DFT results

Calculations on orthorhombic ordered Hf0.5Zr0.5VSn (Cmcm, #63) with vdW-DF3-opt2 (remark: doubtful: it includes the strain energy of another functional's geometry) yield a ΔHf of -0.24 eV atom⁻¹.
Calculations on IrGe (Pnma) with r2SCAN-L yield a ΔHf of -0.30 eV atom⁻¹. When it is measured, the formation enthalpy is -66.21 kJ/mol, or -0.3431 eV/atom (direct synthesis calorimetry).